DFT results

Within PBE, AuMn in C2/m (-0.5% biaxial strain in the (100) plane) is found to have a near-Fermi-level density of states (DOS, window half-width ≈ 0.4 eV) of 0.757 states/eV per atom and a maximum spin magnetic moment on a single atom of 3.615 Bohr magnetons. In the lab, unstrained AuMn (CsCl type, tetragonally distorted at room temperature, P4/mmm) shows an ordered moment of 4.6 μB (for Mn, extrapolated to 0 K).
CuPdCo in P3m1 was studied in PW91, where its net magnetization equals 0.66 Bohr magnetons per atom.
Within SevenNet-l3i5 (machine-learned potential), Mo2TiC3 in P-6m2 is found to have a formation energy per atom of -0.24 eV/atom.
Within PBEsol, delafossite ScCuO2 in R-3m (remark: doubtful) is found to have a refractive index difference n_e − n_o of -0.165.
AuAlBr4 in R-3m was studied in PBE+D3(BJ), where its volumetric mass density equals 5.995 g/cm³, its mean nearest-neighbor separation equals 2.719 Å, its a-axis lattice constant equals 3.876 Å, its unit-cell parameter c equals 34.72 Å and its mean distance d_avg of the 3 nearest atoms from the Br site equals 2.719 Å.
Within PET-OMat-S (machine-learned potential), Cd2As3I in C2/c (+3% biaxial strain in the (001) plane) is found to have a volume per atom of 29.4 Å^3/atom. Experimentally, unstrained Cd2As3I (C2/c) has a volume of 26.35 Å³/atom (diffraction).
WSnO5 in Pmn21 (-3% biaxial strain in the (010) plane) was studied in r2SCAN, where its longest Sn–neighbour distance in the first coordination sphere equals 2.000 Å and its ε_⊥ (normal to the (010) plane) equals 1.222 %.
AgMo3 in Pm-3m was studied in EAM (force field) (remark: without LO-TO splitting), where its highest optical phonon frequency at Γ equals 204 1/cm.
PbTiO3 in R3m was studied in SevenNet-l3i5 (machine-learned potential), where its volume per atom equals 13.0 Å^3/atom. When PbTiO3 (P4mm) is measured, the volume is 12.66 Å³/atom (90 K, diffraction).
Mn3ScBa2O7 in Pmmm was studied in PBE+U, where its maximum spin magnetic moment on a single atom equals 4.300 Bohr magnetons.
Within PBE, CuZr in Pm-3m is found to have a calculated band gap of 0.00 eV.
AuSbTe2 in R3m (-1.5% biaxial strain in the (0001) plane) was studied in LDA, where its near-Fermi-level density of states (DOS, window half-width ≈ 0.2 eV) equals 0.552 states/eV per atom and its Fermi velocity averaged over the Fermi surface equals 8.733 10⁵ m/s.